Calculated properties

Formula, Space group, System, Method, Remark, Result, measured
TbAs, Fm-3m, -2.25% biaxial strain in the (001) plane, DFT (PBE), -, net spin moment 2.99 μB per atom, -
NiAs-type MnSe, -, under biaxial strain of +3% in the (0001) plane, HSE06 hybrid DFT, -, theoretical Eg^dir 2.424 eV; largest atomic spin magnetic moment 4.425 Bohr magnetons, MnSe (F-43m): band gap = 3.4 eV (film)
AuAlI4, "C2/m, #12", external pressure of 3 GPa, DFT (PBE), -, theoretical Eg^dir 0.854 eV, -
PdAuSn8, "C222, #21", -, DFT (PBE), -, lattice constant a 6.635 Å; length of lattice vector b 11.79 Å; c 6.551 Å; calculated density 8.117 g/cm3; average nearest-neighbor distance 2.843 Å; shortest Au–X distance (X in the first shell) 2.913 Å, -
W2CuAl5, "P4/mmm, #123", -0.8% [100] uniaxial strain, DFT (PBEsol), -, density of states within about 0.2 eV of the Fermi energy 0.121 states/eV per atom; energy difference ΔE with respect to the unstrained lattice 0.460 meV atom⁻¹; applied uniaxial stress (σ > 0 for tension) -1.342 GPa, -
LuAlO3, "R-3c, #167", -, HSEsol, -, theoretical band-gap energy 6.83 eV, -
rhombohedral BiAlO3, "R3c, #161", under biaxial strain of +2% in the (0001) plane, PBE0@PBE, -, theoretical Eg^dir 5.039 eV, -
InGaAsSb, P3m1, -, MACE-MPA-0 (machine-learned potential), -, volume per atom 30.2 Å³ per atom, -
Cd6Se5Te, "R3, #146", +2% [0001] uniaxial strain, DFT (PBEsol), -, lattice constant a 7.492 Å; c 21.77 Å; calculated density 5.635 g/cm3; average nearest-neighbor distance 2.656 Å; shortest Te–X distance (X in the first shell) 2.787 Å; largest Te–ligand distance in the first coordination shell 2.799 Å, -
cubic K3Bi, -, +1% [110] uniaxial strain, SevenNet-l3i5+D3(BJ) (machine-learned potential), -, energy difference ΔE with respect to the unstrained lattice 0.138 meV atom⁻¹; applied uniaxial stress (σ > 0 for tension) 0.116 GPa, -
B-Ta2O5, C2/c, -, r2SCAN meta-GGA, -, lattice constant a 12.85 Å; length of lattice vector b 4.873 Å; c 5.542 Å; calculated density 8.714 g/cm3; average nearest-neighbor distance 1.896 Å; cell angle beta (conventional cell) 103.8 °, "a = 12.785, b = 4.854, c = 5.528 Å (X-ray powder diffraction, on the paper's own axes); Ta2O5 (phase not stated): density = 8.2 g/cm³ (printed as specific gravity)"
Al3GaO6, "Cm, #8", under biaxial strain of +3% in the (010) plane, HSE06@PBE, -, theoretical Eg^dir 5.286 eV, "Al3GaO6 (alloy, R-3c): band gap = 7.88 eV (film, XPS energy-loss onset)"
AgSbSe2, "P4/mmm, #123", -0.75% [110] uniaxial strain, PET-OMat-S (machine-learned potential), -, volume per atom 24.0 Å³ per atom, -
TaNbC2, "C2/m, #12", -, r2SCAN meta-GGA, -, shortest Ta–X distance (X in the first shell) 2.223 Å; largest Ta–ligand distance in the first coordination shell 2.235 Å, -
HfTa2NbO8, Imm2, -2% uniaxial strain along [010], DFT (PBEsol), -, volume per atom 11.7 Å³ per atom, -
Sr2ZrIrO6, P4/mmm, -, DFT (PBE), -, formation energy from the elements -2.40 eV atom⁻¹, -
HfMoCN, R3m, -, LAK, doubtful: it includes the strain energy of another functional's geometry, formation energy from the elements -0.78 eV atom⁻¹, -
cinnabar HgTe, -, under biaxial strain of +2.25% in the (0001) plane, GW (G0W0@PBE), -, theoretical Eg^dir 0.768 eV, "unstrained HgTe (zincblende, F-43m): band gap = 0.0 eV (298 K, zero-gap, direct)"
O3-NaScO2, -, under biaxial strain of +3% in the (0001) plane, HSE03, -, theoretical Eg^dir 6.095 eV, -
InGaP2, "Pmn2_1, #31", -, DFT (PBE), -, volume per atom 23.5 Å³ per atom, -
InGaAl2O6, R3, "+1.6% biaxial strain in the (0001) plane, other dimensions held", HSE06@PBE, -, theoretical Eg^dir 4.241 eV, -
SiGe7, Amm2, -, HSE06 hybrid DFT, -, theoretical band-gap energy 0.70 eV, -
In7P6As, Cm, -, PET-MAD-S 1.6 (machine-learned potential), -, Hill shear modulus 28.94 GPa; VRH Young's modulus 75.36 GPa; Voigt-Reuss-Hill Poisson ratio ν_VRH 0.302; empirical Vickers hardness estimate 4.370 GPa; longitudinal sound velocity vl (polycrystalline) 4.590 km/s; aggregate shear-wave velocity VS 2.445 km/s, -
Mo3Ru3Co, "R3m, #160", under biaxial strain of +1.5% in the (0001) plane, PET-OMat-S (machine-learned potential), -, volume per atom 14.5 Å³ per atom, -